Computed values

As measured, KN3 (I4/mcm) has a bulk modulus of 18.6 GPa (powder, X-ray equation of state). With GGA-PBEsol, we obtain for KN3 (space group R-3m) a K0 of 18 GPa.
In the lab, CdSe (P63mc) shows a volume of 28.05 Å³/atom (diffraction). With rSCAN, we obtain for CdSe (space group P3121, trigonal) a V/N of 25.4 A^3/atom.
With r²SCAN, we obtain for Pt2NiGa (space group P4/mmm) a magnetic moment of 0.22 μB/atom.
With r²SCAN, we obtain for VNi2Si2 (space group P4/mbm, tetragonal) a D_calc of 6.489 g cm⁻³, an average nearest-neighbor distance of 2.364 Å, a unit cell dimension a of 6.686 Å, a lattice parameter c of 2.570 Å and a mean V-site bond distance (CN = 14) of 2.735 Å.
Calculations on ordered W0.75Mo0.25C (space group Pmm2, orthorhombic) with HISS+SOC yield a calculated E_gap of 0.00 eV.
With PET-MAD-S 1.6 (machine-learned potential), we obtain for Cd2SrWO6 (space group C2/m, monoclinic) a V/N of 13.8 A^3/atom.
Calculations on CsRbOsO2F4 (space group Cm, monoclinic) with HSE yield a calculated E_gap of 3.18 eV.
With AM05+SOC, we obtain for Cr2MoRh6Pt3 (space group C2/m, monoclinic) a magnetic moment of 0.36 μB/atom.
Calculations on TiGaSi (space group Cmcm, orthorhombic) (-0.8% strain applied along the [010] axis) with r2SCAN+SOC yield a V/N of 14.9 A^3/atom.
Calculations on Sc6TaNbO2 (space group Fm-3m, cubic) with HSE yield a V/N of 17.4 A^3/atom.
Calculations on Ni2CuAl (space group Fm-3m) with RPA@r2SCAN yield a relative total energy (P4/mmm phase taken as zero) of 13.60 meV per atom.
With r²SCAN, we obtain for RbScO2 (space group P63/mmc, hexagonal) (remark: without LO-TO splitting) a highest optical phonon frequency at Γ of 601 cm^-1.
With r²SCAN, we obtain for LaNb2Ru3 (space group P4/mmm, tetragonal) (ε_biax = +2.4% in the (100) plane, all other strains zero) (remark: without LO-TO splitting) a highest optical phonon frequency at Γ of 261 cm^-1.
Calculations on In5GaP4Sb2 (space group P3m1, trigonal) with HSE yield a calculated E_gap of 0.00 eV.
As measured, unstrained FePt3 (Pm-3m) has a volume of 14.42 Å³/atom (diffraction). Calculations on isoferroplatinum (FePt3) (+1.5% strain applied along the [110] axis) with MACE-MPA-0 (machine-learned potential) (remark: not the ground state) yield a V/N of 15.0 A^3/atom.
With HSE, we obtain for NaLi3Cl2I2 (space group C2) a calculated E_gap of 5.15 eV.